Simulation summary

| crystal | symmetry | system | measured | functional | remark | mean atomic volume [Å³ per atom] |
|---|---|---|---|---|---|---|
| cubic VPd3 intermetallic | No. 221 | - | VPd3 (I4/mmm): volume = 14.34 Å³/atom (diffraction) | rSCAN | not the ground state | 14.6 |
| trigonal InGaNAs | No. 156 | +1.2% uniaxial strain parallel to [0001] | - | GGA-PBEsol | - | 19.0 |
| hcp magnesium | - | - | volume = 23.79 Å³/atom (diffraction) | r2SCAN meta-GGA | - | 22.4 |
| trigonal Al4TeSeS2 | No. 156 | - | - | PET-MAD-S 1.6+D3(BJ) (machine-learned potential) | - | 24.6 |